Calculated properties

When PbSiGe2 [R3m] (on the lattice of SnSiGe2) is calculated with PBEsol, the density of states within about 0.2 eV of the Fermi level is 0.127 states/eV per atom.
When trigonal SiSn [P$\bar{3}$m1] is calculated with GFN1-xTB (tight binding), the volume is 27.0 Å³/atom.
When zinc-blende InP [F$\bar{4}$3m] (+0.5% equibiaxial strain in (001)) is calculated with GFN1-xTB (tight binding), the volume is 26.8 Å³/atom. When unstrained InP (F-43m) is measured, the volume is 25.27 Å³/atom (diffraction).
We ran rev-vdW-DF2 on PtNi3Al4 [Cmmm] (+3% shear strain between [001] and [010]) and found that its calculated band gap is 0.00 eV.
We ran TPSS on tetragonal Ta$_2$Si [I4/mcm] and found that its density of states within about 0.2 eV of the Fermi level is 0.544 states/eV per atom.
When hexagonal CdS [P6$_3$mc] is calculated with r2SCAN, the hole mass (harmonic mean over directions) is 0.376 m_e. In the lab, CdS (wurtzite, P63mc) shows a hole mass of 0.8 m_e.
When NaNbS2 [P63/mmc] (-2.25% biaxial strain in the (0001) plane) is calculated with PBE, the energy relative to the unstrained cell is 11.96 meV/atom and the mean in-plane stress, positive in tension is -4.651 GPa.
When monoclinic NaTi$_2$VF$_{11}$ [C2/m] is calculated with PBE+U, the formation energy is -3.51 eV/atom.
When a 2D slab of In$_2$SbI is calculated with r2SCAN (remark: doubtful), the electron effective mass is 0.10 m_e.
When pyrochlore Y$_2$Ge$_2$O$_7$ [Fd$\bar{3}$m] (+2.4% uniaxial strain parallel to [111]) is calculated with r2SCAN, the electron effective mass is 0.33 m_e.
When MgCdTe2 [P3m1] is calculated with PBE+SOC, the electron effective mass is 0.12 m_e.
When orthorhombic NbWMoSi$_6$ [Fmm2] (+0.8% equibiaxial strain in (001)) is calculated with LDA, the density of states within about 0.2 eV of the Fermi level is 0.293 states/eV per atom.